Ba<sub>2</sub>Zn<sub>2</sub>OSe<sub>2</sub>F<sub>2</sub> (space group I4/mmm, tetragonal) / SevenNet-l3i5 (machine-learned potential) / elastic constant C44: 19.02 GPa / Poisson's ratio (Hill average): 0.354 / longitudinal speed of sound in a polycrystal: 4.071 km/s / transverse speed of sound in a polycrystal: 1.936 km/s / elastic Debye temperature: 238.8 K
full-Heusler HfCo<sub>2</sub>Ga, uniaxial [111] strain of -3%, laterally clamped / r2SCAN meta-GGA / magnetic moment: 0.26 μB per atom; vs experimental value: unstrained HfCo2Ga (Fm-3m): saturation moment per atom = 0.15 μB
Cu<sub>2</sub>CdSiO<sub>3</sub>Se (space group Cm, monoclinic) / DFT (PBEsol) (remark: without LO-TO splitting) / highest zone-center phonon: 870 cm⁻¹
NiCuSb2 (space group P-3m1) / DFT (PBEsol) / density of states within about 0.2 eV of the Fermi level: 0.373 states/eV per atom / mean Fermi velocity: 7.417 10⁵ m/s / shear modulus (Hill average): 44.17 GPa / Young's modulus (Hill average): 116.7 GPa / elastic constant C11: 166.6 GPa / elastic constant C12: 94.60 GPa
Hf<sub>5</sub>S (space group C2/m, monoclinic) / r2SCAN meta-GGA (remark: without LO-TO splitting) / highest zone-center phonon: 342 cm⁻¹
Ge<sub>3</sub>Sn (space group R3m, rhombohedral) / DFT (PBEsol) (remark: without LO-TO splitting) / highest zone-center phonon: 262 cm⁻¹
CaCu2SiS4 (space group I-42m) / DFT-LDA / bulk modulus: 70 GPa
β-plumbous oxide, +1% equibiaxial strain in (100) / r2SCAN+rVV10 (remark: without LO-TO splitting) / highest zone-center phonon: 445 cm⁻¹
silver diphosphide (space group P2<sub>1</sub>/c, monoclinic) / evGW0@r2SCAN / computed band gap: 1.10 eV
Ti<sub>2</sub>Os<sub>3</sub>P<sub>2</sub> (space group R3m, rhombohedral) / PET-OMat-S (machine-learned potential) / shear modulus (Hill average): 66.54 GPa / Young's modulus (Hill average): 180.8 GPa / elastic constant C11: 327.5 GPa / elastic constant C12: 165.0 GPa / elastic constant C13: 168.8 GPa / elastic constant C33: 266.5 GPa
TiNbNi<sub>2</sub>Zn<sub>2</sub> (space group P-3m1, trigonal), under uniaxial strain of -1% in the [1-100] direction / r2SCAN meta-GGA (remark: without LO-TO splitting) / highest zone-center phonon: 320 cm⁻¹
AgIn<sub>3</sub>P<sub>2</sub>Se<sub>2</sub> (space group P-4m2, tetragonal) / DFT (PBEsol) / formation energy: -0.28 eV per atom
NaSrAs (space group F-43m, cubic) / HSE06 hybrid DFT / volume: 31.2 Å³ per atom; vs experimental value: NaSrAs (P-62m): volume = 27.04 Å³/atom (diffraction)
bismuth oxyselenide (space group I4/mmm, tetragonal), +1% equibiaxial strain in (100) / DFT-LDA / energy relative to the unstrained cell: 1.743 meV/atom / mean in-plane stress, positive in tension: 1.481 GPa
SrYAu<sub>2</sub>Cu<sub>2</sub> (space group P-3m1, trigonal) / DFT (PBEsol) (remark: without LO-TO splitting) / highest zone-center phonon: 180 cm⁻¹
SrSn<sub>2</sub>Te<sub>3</sub> (space group C2/m, monoclinic) / DFT (PBEsol) (remark: doubtful) / long-wavelength refractive index (mean over directions): 4.792
CdHg3O4 (space group Pm), +2% biaxial strain in the (010) plane, other dimensions held / PET-MAD-S 1.6+D3(BJ) (machine-learned potential) / energy relative to the unstrained cell: 6.623 meV/atom / mean in-plane stress, positive in tension: 3.229 GPa
ZrNbAs<sub>2</sub> (space group P-6m2, hexagonal) / PET-OMat-S (machine-learned potential) (remark: without LO-TO splitting) / highest zone-center phonon: 262 cm⁻¹
CdSb<sub>2</sub>PbO<sub>6</sub> (space group R3, rhombohedral) / r2SCAN+rVV10 / computed band gap: 1.70 eV
Li<sub>3</sub>InAl<sub>2</sub>Se<sub>6</sub> (space group I-4, tetragonal) / optB88-vdW (remark: doubtful: it includes the strain energy of another functional's geometry) / formation energy: -1.09 eV per atom
Zr<sub>2</sub>MoPd (space group P4/mmm, tetragonal) / DFT (PBEsol) / elastic constant C13: 109.2 GPa / elastic constant C33: 235.4 GPa / elastic constant C44: 41.98 GPa / Poisson's ratio (Hill average): 0.355 / longitudinal speed of sound in a polycrystal: 5.038 km/s / transverse speed of sound in a polycrystal: 2.386 km/s
BaTeSe<sub>2</sub> (space group P4mm, tetragonal) / WC (remark: doubtful: the k-points may have missed a band edge, or a crossing of bands) / density of states within about 0.2 eV of the Fermi level: 0.035 states/eV per atom
chalcopyrite magnesium silicon diphosphide, under uniaxial strain of +1% in the [100] direction / DFT (PBEsol) (remark: without LO-TO splitting) / highest zone-center phonon: 480 cm⁻¹
Mg<sub>2</sub>ZnO<sub>3</sub> (space group I4/mmm, tetragonal) / r2SCAN meta-GGA (remark: doubtful) / lattice thermal conductivity along the c axis at 300 K: 14.36 W/(m K)
SnPb<sub>3</sub>SeTe<sub>3</sub> (space group R3m, rhombohedral) / r2SCAN meta-GGA / formation energy: -0.48 eV per atom
Ca4NAsTe (space group Cmcm) / r2SCAN meta-GGA / formation energy: -1.47 eV per atom
WAl5 (space group R32) / SOGGA / volume: 15.1 Å³ per atom
cubic manganese hexafluorozirconate (space group Fm-3m, cubic), +1% equibiaxial strain in (001) / HSE06 hybrid DFT / density: 3.022 g/cm³ / mean distance to the nearest neighbour: 2.025 Å / shortest distance from F to its first shell of neighbours: 2.010 Å / longest distance from F to its first shell of neighbours: 2.152 Å / strain normal to the (001) plane: -0.345 %; vs experimental value: unstrained MnZrF6 (cubic, ordered ReO3 type, Fm-3m): density = 3.177 g/cm³ (X-ray density)
HfMoSn<sub>2</sub>S<sub>8</sub> (space group C2/m, monoclinic), at 0.5 gigapascals / PET-OMat-S (machine-learned potential) (remark: without LO-TO splitting) / highest zone-center phonon: 327 cm⁻¹
Pb2Sb2O7 (space group C2/m) / r2SCAN meta-GGA / volume: 18.4 Å³ per atom; vs experimental value: Pb2Sb2O7 (Fd-3m): volume = 12.78 Å³/atom (diffraction)
Pb2Sb2O4BrCl (space group Amm2), +1.6% uniaxial strain along [001] / DFT (PBEsol) / lowest optical phonon at the zone centre (negative if imaginary): 59.34 cm⁻¹ / mean electronic relative permittivity: 6.104 / long-wavelength refractive index (mean over directions): 2.471
Zn2Ga2Sn2Sb5P (space group C2) / r2SCAN meta-GGA / volume: 29.1 Å³ per atom